C6H14Cl5MoN2O2 (P-1): theory against experiment

### Volume
| source | value | notes |
|---|---|---|
| r2SCAN+rVV10 | 11.77 Å³/atom | calculated |
| measured | 12.09 Å³/atom | 100 K, diffraction |